DFT results

Formula, Symmetry, Functional, Remark, Result, observed
Cu2WO4, P-1, HSE06, -, high-frequency relative permittivity 5.12; optical index n 2.26; birefringence magnitude 0.124; sub-bandgap reflectance 0.150; electronic part of the polarisability (αel) 12.1 Å³ per formula unit, -
SrLaGaO4, I4mm, HSE06, -, high-frequency relative permittivity 4.00; optical index n 2.00; birefringence magnitude 0.036; sub-bandgap reflectance 0.111; electronic part of the polarisability (αel) 11.1 Å³ per formula unit, "SrLaGaO4 (tetragonal, I4/mmm): electronic permittivity = 4.02 (along c, infrared reflectance); SrLaGaO4 (alloy, I4/mmm): refractive index = 2.053 (along c, ellipsometry at 488 nm)"
InSbSe, Cm, r2SCAN and r2SCAN+rVV10, -, high-frequency relative permittivity 12.0; ε_ion 5.91; optical index n 3.47; birefringence magnitude 0.508; sub-bandgap reflectance 0.305; electronic part of the polarisability (αel) 16.6 Å³ per formula unit, -
BaSrHfS4, I4mm, r2SCAN and r2SCAN+rVV10, has imaginary modes, high-frequency relative permittivity 6.18; optical index n 2.49; birefringence magnitude 0.117; sub-bandgap reflectance 0.182; electronic part of the polarisability (αel) 27.9 Å³ per formula unit; highest longitudinal-optic (LO) polar mode frequency 443 cm⁻¹, -
half-Heusler HfCoSb, -, r²SCAN, -, high-frequency relative permittivity 16.3; ε_ion 8.03; optical index n 4.03; birefringence magnitude 0.000; sub-bandgap reflectance 0.363; electronic part of the polarisability (αel) 10.9 Å³ per formula unit, -
Al2SnO4, Ama2, r²SCAN, -, high-frequency relative permittivity 3.46; ε_ion 7.23; optical index n 1.86; birefringence magnitude 0.097; sub-bandgap reflectance 0.091; electronic part of the polarisability (αel) 10.6 Å³ per formula unit, -
HfGeS3, Pnma, HSE06, -, high-frequency relative permittivity 6.79; optical index n 2.61; birefringence magnitude 0.414; sub-bandgap reflectance 0.198; electronic part of the polarisability (αel) 18.1 Å³ per formula unit, -
SrMg2As2, P-3m1, r2SCAN and r2SCAN+rVV10, -, high-frequency relative permittivity 7.44; ε_ion 5.54; optical index n 2.73; birefringence magnitude 0.026; sub-bandgap reflectance 0.215; electronic part of the polarisability (αel) 20.2 Å³ per formula unit, -